Simulation summary

PET-OMAD-S (machine-learned potential) predicts that rocksalt CaTe has a shear modulus (Hill average) of 25.65 GPa, a Young's modulus (Hill average) of 63.93 GPa, an elastic constant C11 of 95.42 GPa, an elastic constant C12 of 15.30 GPa, an elastic constant C44 of 18.88 GPa and a highest zone-centre vibration of the computed cell of 176.1 cm⁻¹.
PET-OMAD-S (machine-learned potential) gives A15 Mo₃Ge a shear modulus (Hill average) of 121.6 GPa, a Young's modulus (Hill average) of 310.9 GPa, an elastic constant C11 of 451.5 GPa, an elastic constant C12 of 124.6 GPa, an elastic constant C44 of 99.62 GPa and a Poisson's ratio (Hill average) of 0.278.
DFT-PBEsol gives Mo₃Al (P4/mmm, No. 123) a shear modulus (Hill average) of 77.44 GPa, a Young's modulus (Hill average) of 208.4 GPa, an elastic constant C11 of 299.9 GPa, an elastic constant C12 of 176.0 GPa, an elastic constant C13 of 190.8 GPa and an elastic constant C33 of 308.3 GPa.
DFT-PBEsol gives PdLi₂O₂ (Immm, No. 71) (-0.75% uniaxial strain along [010]) a shear modulus (Hill average) of 46.77 GPa, a Young's modulus (Hill average) of 121.6 GPa, an energy relative to the unstrained cell of 0.246 meV/atom, a uniaxial stress, positive in tension of -0.975 GPa and a Poisson's ratio (Hill average) of 0.300.
PET-OMAD-S (machine-learned potential) gives wurtzite AlN (P6₃mc, No. 186) (at 10 GPa) a shear modulus (Hill average) of 119.1 GPa, a Young's modulus (Hill average) of 306.6 GPa, an elastic constant C11 of 427.0 GPa, an elastic constant C12 of 180.0 GPa, an elastic constant C13 of 138.3 GPa and an elastic constant C33 of 393.6 GPa. As measured, AlN (P63mc) at ambient pressure has a shear modulus of 137 GPa (ceramic, 298 K), a Young's modulus of 340 GPa, a C13 of 99 GPa and a C33 of 389 GPa. As measured, AlN (wurtzite, P63mc) at ambient pressure has a C11 of 411 GPa (single crystal, Brillouin scattering) and a C12 of 149 GPa (298 K).
rev-vdW-DF2 predicts that 2H graphite (C) (+1.5% biaxial strain in the (0001) plane) has a shear modulus (Hill average) of 118.3 GPa, a Young's modulus (Hill average) of 276.1 GPa, an elastic constant C11 of 952.9 GPa, an elastic constant C12 of 135.1 GPa, an elastic constant C13 of -12.32 GPa and an elastic constant C33 of 40.02 GPa. In experiments on unstrained C (P63/mmc), the C11 is 1109 GPa (single crystal, 300 K). In experiments on unstrained C (graphite (hexagonal), P63/mmc), the C12 is 180 GPa (single crystal). In experiments on unstrained C (graphite, P63/mmc), the shear modulus is 9.7 GPa (polycrystal, 298 K, isotropic graphite, extrapolated to zero porosity), the Young's modulus is 1000 GPa (single crystal, whisker, tensile modulus along whisker axis), the C13 is 15 GPa (298 K, highly ordered pyrolytic graphite, in air) and the C33 is 36.5 GPa (298 K, highly ordered pyrolytic graphite, in air).
PET-OMat-S (machine-learned potential) gives Zn₂BeS₂Se (P3m1, No. 156) a shear modulus (Hill average) of 34.75 GPa, a Young's modulus (Hill average) of 89.23 GPa, an elastic constant C11 of 116.5 GPa, an elastic constant C12 of 44.44 GPa, an elastic constant C13 of 37.76 GPa and an elastic constant C33 of 147.7 GPa.
PET-OMAD-S (machine-learned potential) predicts that NaHF₂ (R3̄m, No. 166) has a shear modulus (Hill average) of 11.34 GPa, a Young's modulus (Hill average) of 30.34 GPa, an elastic constant C11 of 40.84 GPa, an elastic constant C12 of 14.86 GPa, an elastic constant C13 of 26.88 GPa and an elastic constant C33 of 92.38 GPa.
MACE-MPA-0 (machine-learned potential) predicts that Al₂RhMo (P4/mmm, No. 123) has a shear modulus (Hill average) of 76.86 GPa, a Young's modulus (Hill average) of 197.9 GPa, an elastic constant C11 of 277.0 GPa, an elastic constant C12 of 87.15 GPa, an elastic constant C13 of 124.1 GPa and an elastic constant C33 of 184.2 GPa.
PET-OMAD-S (machine-learned potential) gives W₂Ta (I4/mmm, No. 139) a shear modulus (Hill average) of 94.72 GPa, a Young's modulus (Hill average) of 252.4 GPa, a Poisson's ratio (Hill average) of 0.332, a longitudinal speed of sound in a polycrystal of 4.497 km/s, a transverse speed of sound in a polycrystal of 2.254 km/s and an elastic Debye temperature of 296.9 K.
PET-OMAD-S (machine-learned potential) gives α′-InAg₃ a shear modulus (Hill average) of 21.01 GPa, a Young's modulus (Hill average) of 58.64 GPa, an elastic constant C11 of 108.6 GPa, an elastic constant C12 of 86.50 GPa, an elastic constant C44 of 32.20 GPa and a Poisson's ratio (Hill average) of 0.396. As measured, InAg3 (alloy, P63/mmc) has a Young's modulus of 82.3 GPa (303 K, nanoindentation).
DFT-PBEsol gives KO (P6₃/mmc, No. 194) a shear modulus (Hill average) of 16.25 GPa, a Young's modulus (Hill average) of 41.63 GPa, an elastic constant C11 of 72.48 GPa, an elastic constant C12 of 45.13 GPa and an elastic constant C13 of 15.04 GPa.
DFT-PBEsol gives ordered Na₀.₂₅Li₀.₇₅I (Pm3̄m, No. 221) a shear modulus (Hill average) of 12.80 GPa, a Young's modulus (Hill average) of 31.89 GPa, a highest zone-centre vibration of the computed cell of 182.4 cm⁻¹, an energy of mixing from NaI and LiI in the Fm-3m structure of 21.58 meV/atom, a Poisson's ratio (Hill average) of 0.245 and a longitudinal speed of sound in a polycrystal of 3.033 km/s.
DFT-PBEsol predicts that Ga2PAs (P-4m2) has a shear modulus (Hill average) of 48.05 GPa, a Young's modulus (Hill average) of 119.3 GPa, an elastic constant C11 of 149.8 GPa, an elastic constant C12 of 26.36 GPa and an elastic constant C13 of 54.65 GPa.
PET-OMAD-S (machine-learned potential) predicts that AlCu (R-3m) has a shear modulus (Hill average) of 55.36 GPa, a Young's modulus (Hill average) of 143.9 GPa, an elastic constant C11 of 195.6 GPa, an elastic constant C12 of 111.6 GPa, an elastic constant C13 of 39.59 GPa and an elastic constant C33 of 308.1 GPa. In the lab, AlCu (body-centred orthorhombic) shows a Young's modulus of 138 GPa.
DFT-PBEsol predicts that YScN₂ (P4/nmm, No. 129) has a shear modulus (Hill average) of 138.9 GPa, a Young's modulus (Hill average) of 332.6 GPa, an elastic constant C11 of 367.9 GPa, an elastic constant C12 of 91.33 GPa, an elastic constant C13 of 89.07 GPa and an elastic constant C33 of 372.0 GPa.
SevenNet-0 (machine-learned potential) predicts that AgScS₂ (P3m1, No. 156) has a shear modulus (Hill average) of 16.47 GPa, a Young's modulus (Hill average) of 45.41 GPa, an elastic constant C11 of 89.33 GPa, an elastic constant C12 of 44.46 GPa, an elastic constant C13 of 49.34 GPa and an elastic constant C33 of 94.66 GPa.
PET-OMAD-S (machine-learned potential) predicts that ordered Cd₀.₇₅Hg₀.₂₅Te (P4̄3m, No. 215) has a shear modulus (Hill average) of 12.49 GPa, a Young's modulus (Hill average) of 33.94 GPa, a highest zone-centre vibration of the computed cell of 147.5 cm⁻¹, an energy of mixing from CdTe and HgTe in the F-43m structure of 2.424 meV/atom, a Poisson's ratio (Hill average) of 0.359 and a longitudinal speed of sound in a polycrystal of 2.994 km/s.
EAM (force field) gives ZrWAl6 (P4/mmm) (remark: doubtful: it relaxed to a cell whose proportions differ from the given one's by over 8%) a shear modulus (Hill average) of 12.90 GPa, a Young's modulus (Hill average) of 36.82 GPa, an elastic constant C11 of 96.33 GPa, an elastic constant C12 of 86.24 GPa, an elastic constant C13 of 75.27 GPa and an elastic constant C33 of 93.59 GPa.
PET-OMAD-S (machine-learned potential) gives rocksalt AgBr (Fm3̄m, No. 225) (at 2 GPa) a shear modulus (Hill average) of 10.24 GPa, a Young's modulus (Hill average) of 29.07 GPa, an elastic constant C11 of 93.20 GPa, an elastic constant C12 of 43.91 GPa, an elastic constant C44 of 5.15 GPa and a Poisson's ratio (Hill average) of 0.420. In the lab, AgBr (Fm-3m) at ambient pressure shows a shear modulus of 8.8 GPa, a Young's modulus of 25.3 GPa, a C12 of 33 GPa (single crystal, 293 K, ultrasonic), a C44 of 7.2 GPa (single crystal, 293 K, ultrasonic) and a Poisson's ratio of 0.401 (isotropic-solid value). In the lab, AgBr (rock-salt, Fm-3m) at ambient pressure shows a C11 of 56.3 GPa (single crystal, 300 K).
DFT-PBEsol gives antifluorite K₂Se (Fm3̄m, No. 225) (at 3 GPa) a shear modulus (Hill average) of 8.25 GPa, a Young's modulus (Hill average) of 22.68 GPa, an elastic constant C11 of 42.03 GPa, an elastic constant C12 of 24.03 GPa and an elastic constant C44 of 7.79 GPa.
DFT-PBEsol predicts that zincblende CdS (+1.5% biaxial strain in the (110) plane) has a shear modulus (Hill average) of 18.10 GPa, a Young's modulus (Hill average) of 49.14 GPa, an energy relative to the unstrained cell of 2.905 meV/atom, a mean in-plane stress, positive in tension of 1.336 GPa and a Poisson's ratio (Hill average) of 0.357. When unstrained CdS (P63mc) is measured, the shear modulus is 15 GPa. When unstrained CdS (hexagonal, P63mc) is measured, the Young's modulus is 42 GPa (polycrystal, 293 K) and the Poisson's ratio is 0.38 (293 K, polycrystal average from single-crystal data).
DFT-PBEsol gives thortveitite (Sc2Si2O7) (C2/m) a shear modulus (Hill average) of 72.49 GPa, a Young's modulus (Hill average) of 190.0 GPa, a Poisson's ratio (Hill average) of 0.311, a longitudinal speed of sound in a polycrystal of 8.829 km/s and a transverse speed of sound in a polycrystal of 4.626 km/s. Experiment gives Sc2Si2O7 (C2/m) a Young's modulus of 229 GPa (beta (type C), ceramic, 300 K, nanoindentation).
PET-OMat-S (machine-learned potential) gives Al₂W₃TiC₂ (P3m1, No. 156) a shear modulus (Hill average) of 100.8 GPa, a Young's modulus (Hill average) of 255.9 GPa, an elastic constant C11 of 299.3 GPa, an elastic constant C12 of 91.92 GPa, an elastic constant C13 of 145.0 GPa and an elastic constant C33 of 304.8 GPa.
PET-OMAD-S (machine-learned potential) gives MgKP (P4/nmm, No. 129) a shear modulus (Hill average) of 20.26 GPa, a Young's modulus (Hill average) of 49.72 GPa, an elastic constant C11 of 71.73 GPa, an elastic constant C12 of 9.55 GPa, an elastic constant C13 of 17.46 GPa and an elastic constant C33 of 44.48 GPa.
PET-OMAD-S (machine-learned potential) predicts that TaTiGe₂ (R3̄m, No. 166) has a shear modulus (Hill average) of 59.28 GPa, a Young's modulus (Hill average) of 154.7 GPa, an elastic constant C11 of 210.5 GPa, an elastic constant C12 of 76.87 GPa, an elastic constant C13 of 110.2 GPa and an elastic constant C33 of 175.5 GPa.
PET-OMAD-S (machine-learned potential) predicts that NaHg2 (P6/mmm) has a shear modulus (Hill average) of 11.89 GPa, a Young's modulus (Hill average) of 31.75 GPa, an elastic constant C11 of 60.00 GPa, an elastic constant C12 of 33.85 GPa, an elastic constant C13 of 16.68 GPa and an elastic constant C33 of 43.74 GPa.
PET-OMAD-S (machine-learned potential) gives Rh₂Lu Laves phase a shear modulus (Hill average) of 65.83 GPa, a Young's modulus (Hill average) of 174.9 GPa, an elastic constant C11 of 234.2 GPa, an elastic constant C12 of 137.6 GPa, an elastic constant C44 of 81.03 GPa and a Poisson's ratio (Hill average) of 0.328.
DFT-PBEsol predicts that Cs2IBr (P4/mmm) has a shear modulus (Hill average) of 8.52 GPa, a Young's modulus (Hill average) of 21.25 GPa, a highest zone-centre vibration of the computed cell of 83.58 cm⁻¹, an energy of mixing from CsBr and CsI in the Pm-3m structure of 15.23 meV/atom, a Poisson's ratio (Hill average) of 0.247 and a longitudinal speed of sound in a polycrystal of 2.342 km/s.
DFT-PBEsol predicts that ordered SrTe₀.₅S₀.₅ (P4/mmm, No. 123) has a shear modulus (Hill average) of 26.47 GPa, a Young's modulus (Hill average) of 65.59 GPa, a highest zone-centre vibration of the computed cell of 170.6 cm⁻¹, an energy of mixing from SrS and SrTe in the Fm-3m structure of 101.2 meV/atom, a Poisson's ratio (Hill average) of 0.239 and a longitudinal speed of sound in a polycrystal of 4.197 km/s.
PET-OMAD-S (machine-learned potential) predicts that B3 BeSe has a shear modulus (Hill average) of 51.27 GPa, a Young's modulus (Hill average) of 125.5 GPa, an elastic constant C11 of 124.0 GPa, an elastic constant C12 of 51.68 GPa, an elastic constant C44 of 64.76 GPa and a Poisson's ratio (Hill average) of 0.224.
DFT (LDA) predicts that rocksalt SnSe has a shear modulus (Hill average) of 34.49 GPa, a Young's modulus (Hill average) of 86.86 GPa, an elastic constant C11 of 158.1 GPa, an elastic constant C12 of 11.20 GPa, an elastic constant C44 of 19.66 GPa and a Poisson's ratio (Hill average) of 0.259. Experimentally, SnSe (α, Pnma) has a shear modulus of 16 GPa, a Young's modulus of 39 GPa and a Poisson's ratio of 0.22.